monoclinic SnHgAg₂STe₃ (Cm), (010) plane strained biaxially by +1.6% | evGW@r²SCAN | calculated direct gap E_g,dir: 0.286 eV
orthorhombic H₅NCl₂ (Imm2) | vdW-DF2 | formation energy from the elements: -0.55 eV per atom
trigonal Pd₂PtCoSi₅ (P3m1), under uniaxial strain of +1.5% in the [0001] direction | DFT (PBEsol) | DOS within ~0.2 eV of E_F: 0.372 states/eV per atom | E(ε) − E(0): 1.138 meV atom⁻¹ | uniaxial stress σ (positive in tension): 1.728 GPa
rutile zinc fluoride (P4₂/mnm) | DFT (PBEsol) | calculated density: 4.928 g/cm^3 | mean distance to the closest neighbouring atom: 2.028 Å | lattice constant a: 4.719 Å | lattice parameter c: 3.129 Å | average Zn-site bond length (6 nearest neighbors): 2.036 Å [experiment: density 4.95 g/cm³ (tetragonal), a = 4.703, c = 3.134 Å (296 K)]
monoclinic Co₂Nb (C2/m) | DFT (PBEsol) | net magnetization: 0.04 μB per atom
cubic SnAuAg (F4̄3m) | MN15-L | reflectance at 589 nm: 74.36 % | n at 589 nm: 0.934 | imaginary refractive index (589 nm): 3.291 | n at 193 nm: 0.838 | imaginary refractive index (193 nm): 1.521
Ru2Ir9Co (P4/mmm) | LDA (VWN) (remark: doubtful) | net magnetization: 0.02 μB per atom
CoCuAuNi2 (P4mm) | DFT (r2SCAN) | DOS within ~0.2 eV of E_F: 0.851 states/eV per atom | degree of spin polarisation around E_F: -62.76 % | highest spin magnetic moment among all atomic sites: 2.075 Bohr magnetons
tetragonal Al₂Mo₂Ti (P4/mbm) | DFT (PBEsol) | c33: 306.7 GPa | c44: 126.5 GPa | Hill-averaged Poisson ratio: 0.243 | aggregate compressional wave velocity V_P: 7.101 km/s | transverse sound velocity v_t of the polycrystalline aggregate: 4.139 km/s | Debye temperature from elastic constants: 551.3 K
monoclinic WO3 (P21/c), +1.5% shear strain between [010] and [001] | DFT (PBEsol) | hole effective mass (harmonic mean over directions): 1.800 mₑ | E(ε) − E(0): 2.049 meV atom⁻¹
D019 trititanium aluminide, (112̄0) plane strained biaxially by -0.5% | DFT (r2SCAN) | E(ε) − E(0): 0.560 meV atom⁻¹ | mean in-plane stress (negative in compression): -1.122 GPa
hexagonal Al₃Zn₂NiY₃ (P6̄2m) | DFT (PBEsol) | formation energy from the elements: -0.55 eV per atom
C10H6N4O4 (Fmmm), at 1.5 GPa | PET-MAD-S 1.6+D3(BJ) (machine-learned potential) | atomic volume: 8.9 A^3/atom [experiment: C10H6N4O4 (Fmmm) at ambient pressure: volume 9.86 Å³/atom (293 K, diffraction)]
cubic Ti₃Te (Pm3̄n), under uniaxial strain of +1% in the [001] direction | PBEsol+DMFT | largest local d moment surviving at long times in the paramagnet: 0.290 Bohr magnetons | maximum instantaneous local moment of a d shell: 1.701 Bohr magnetons | mass enhancement m*/m: 1.273
trigonal LaLuO₃ (lanthanum lutetium oxide) (P3m1), (112̄0) plane strained biaxially by -0.8% | DFT (r2SCAN) | lattice constant a: 3.753 Å | lattice parameter c: 5.901 Å | calculated density: 8.284 g/cm^3 | mean distance to the closest neighbouring atom: 2.283 Å | shortest Lu–neighbor distance in the first coordination shell: 2.157 Å | maximum first-shell bond length around lutetium: 2.208 Å
rhombohedral Na₆BaAs (R3̄m) | DFT (PBEsol) | atomic volume: 34.0 A^3/atom
hexagonal Au₂U (P6/mmm) | hybrid DFT (HSE06) (remark: not the ground state; doubtful: it relaxed to a cell whose proportions differ from the given one's by over 8%) | min. optical phonon freq. at Γ (imag. as negative): 70.21 1/cm
tetragonal Al₃MoTi₂Sc₂ (I4̄m2) | DFT (r2SCAN) | atomic volume: 17.4 A^3/atom
tetragonal CrZr₈ (I4/mmm) | MACE-MPA-0 (machine-learned potential) | formation energy from the elements: 0.13 eV per atom
K2CAs2 (C2/m) | DFT (PBEsol) | hole effective mass (harmonic mean over directions): 0.969 mₑ
monoclinic Sn₄Cu₃Au (C2/m) | DFT (r2SCAN) | shortest Sn–neighbor distance in the first coordination shell: 2.666 Å | maximum first-shell bond length around tin: 2.812 Å
tetragonal Hg₃BeTe₄ (I4̄2m) | SCAN+rVV10 | formation energy from the elements: -0.20 eV per atom
cubic Ir₃Cr (Pm3̄m), under uniaxial strain of +0.75% in the [111] direction | DFT (r2SCAN) | atomic volume: 13.9 A^3/atom
orthorhombic MnCaO₂ (Pmmn), external pressure of 2 GPa | DFT (r2SCAN) | net magnetization: 1.25 μB per atom
monoclinic Na₆Si₂O₇ (sodium pyrosilicate) (P2/c), keeping the Ag₆Si₂O₇ lattice | DFT (r2SCAN) | calculated direct gap E_g,dir: 3.824 eV
PbCd2SnSe4 (C2) | DFT (PBEsol) | relative energy vs. Pmmm ordering: -19.81 meV atom⁻¹
trigonal NbSi₂O₆ (P3̄1m), under uniaxial strain of -0.75% in the [0001] direction | SCAN+rVV10 | atomic volume: 9.0 A^3/atom
monoclinic VNiO₄ (C2/m), under uniaxial strain of +1.5% in the [010] direction | DFT (r2SCAN) | net magnetization: 0.17 μB per atom
Ca3Cr2O7 (I4/mmm) | DFT (PBEsol) (remark: not the ground state) | net magnetization: 0.32 μB per atom
orthorhombic MgCd₅STe₅ (Pmm2) | PET-OMat-S (machine-learned potential) | min. optical phonon freq. at Γ (imag. as negative): 25.93 1/cm
orthorhombic AlPrBaO₄ (Fmm2) | MACE-MPA-0 (machine-learned potential) (remark: doubtful: it relaxed to a cell whose proportions differ from the given one's by over 8%) | atomic volume: 14.1 A^3/atom
orthorhombic ordered SnZnTe₀.₇₅Se₁.₂₅ (Cmm2), ordered Cmm2 structure with 25% unlike-atom pairs | r²SCAN+rVV10 (remark: doubtful: a label or description may not fit the structure that was computed) | total energy with respect to the Cmm2 configuration with 58% unlike-atom pairs: 4.230 meV atom⁻¹